Calculated properties

Ba2SrPbSe4 (space group P2/m) (+2.25% biaxial strain in the (001) plane) was studied in HSE, where its calculated smallest direct gap equals 2.885 eV.
Mo3SnS7Se (space group P3m1) was studied in HSE12s, where its calculated smallest direct gap equals 1.023 eV.
Within GW (G0W0 from PBEsol), Al5C3N (space group P63mc) (under biaxial strain of -3% in the (10-10) plane) is found to have a calculated smallest direct gap of 2.190 eV.
Within DD-r²SCANH, LiCuS (space group F-43m) is found to have a calculated smallest direct gap of 2.360 eV.
As measured, Sb2S2Se (alloy, Pnma) has a band gap of 1.42 eV (film, optical transmission). Sb2S2Se (space group R3m) was studied in HSE06+D3(BJ), where its calculated smallest direct gap equals 0.485 eV and its hole mass (harmonic mean over directions) equals 0.315 m_e.
Measurements on Al0.2In0.8P (P63mc) find a band gap of 1.8 eV (nanostructure, 300 K, broad cathodoluminescence peak assigned to the shell). In4AlP5 (space group I-4m2) was studied in evGW@r²SCAN, where its calculated smallest direct gap equals 1.838 eV.
TiSn3S6Se2 (space group C2/m) (fixed HfSn3S6Se2 cell) was studied in GW (G0W0 from r²SCAN), where its calculated smallest direct gap equals 1.144 eV.
Within HSE, SrMgSe2 (space group R-3m) (+1% biaxial strain in the (0001) plane) is found to have a calculated smallest direct gap of 3.071 eV.
Experimentally, Lu2Si2O7 (C2/m) has an optical gap of 7.15 eV (10 K, exciton peak in synchrotron VUV luminescence excitation). β-lutetium pyrosilicate was studied in PBEsol+D3(BJ), where its calculated smallest direct gap equals 4.650 eV.
Within N12, KLiO (space group Cmce) (+0.75% shear strain between [100] and [010]) is found to have a calculated smallest direct gap of 2.722 eV.
Within HSE, LiCuAl2Te4 (space group I-4) is found to have a calculated smallest direct gap of 2.571 eV.
Within GGA-PBEsol, CsRbSbF5 (space group Amm2) is found to have a calculated smallest direct gap of 4.773 eV.
gold niobium fluoride (AuNbF6) (space group Fm-3m) was studied in DFT-LDA, where its calculated smallest direct gap equals 2.069 eV.
Measurements on KNa2Sb (cubic, AlCu2Mn type, Fm-3m) find a band gap of 1.0 eV (p-type). potassium sodium antimonide (KNa2Sb) (space group Fm-3m) (under biaxial strain of -0.8% in the (001) plane) was studied in GGA-PBEsol, where its calculated smallest direct gap equals 0.799 eV.
Within HISS, the Ru-In compound RuIn3 (space group P42/mnm) is found to have a calculated smallest direct gap of 1.219 eV.
In the lab, Cd0.6Mg0.4Te (alloy, F-43m) shows a band gap of 2.35 eV (film, 5 K). magnesium cadmium telluride (Mg2Cd3Te5) (space group R3m) (under biaxial strain of -1% in the (10-10) plane) was studied in HSE, where its calculated smallest direct gap equals 1.981 eV, its energy relative to the unstrained cell equals 1.296 meV/atom and its mean in-plane stress, positive in tension equals -0.602 GPa.